First-principles data

- Ta₂SnS₄Se₂ (space group P3m1, no. 156): r2SCAN+rVV10 near-Fermi-level density of states (DOS, window half-width ≈ 0.2 eV) 0.641 states/eV per atom
- FeCo₂Ni intermetallic (space group I4̄m2, no. 119), +0.8% biaxial strain in the (001) plane: LDA net magnetic moment μ 1.5 μ_B/atom
- Cu₂HgSnS₄ (copper mercury tin sulfide) (space group I4̄2m, no. 121), at 4 GPa: HSE calculated electronic band gap 0.8 eV; vs observed: Cu2HgSnS4 (I-42m) at ambient pressure: band gap 0.9 eV (powder, diffuse reflectance)
- SrVF₆ (strontium vanadium fluoride) (space group Fm3̄m, no. 225): r²SCAN net magnetic moment μ 0.1 μ_B/atom